Computed values

We ran HSE06@PBE on HfZr3O8 (C222) and found that its computed band gap is 6.01 eV.
In the lab, unstrained Pt3Te4 (trigonal layered mitrofanovite, R-3m) shows a band gap of 0 eV (metallic, no gap). We ran DFT (LDA) on mitrofanovite Pt₃Te₄ (-0.8% biaxial strain in the (0001) plane) and found that its computed band gap is 0.00 eV.
We ran DFT-HSE06 on PbSiP₂ (R3m) and found that its computed band gap is 0.71 eV.
When BaSnHf₂O₆ (P4/mmm) (at 2 GPa) is calculated with DFT-HSE06, the computed band gap is 4.24 eV.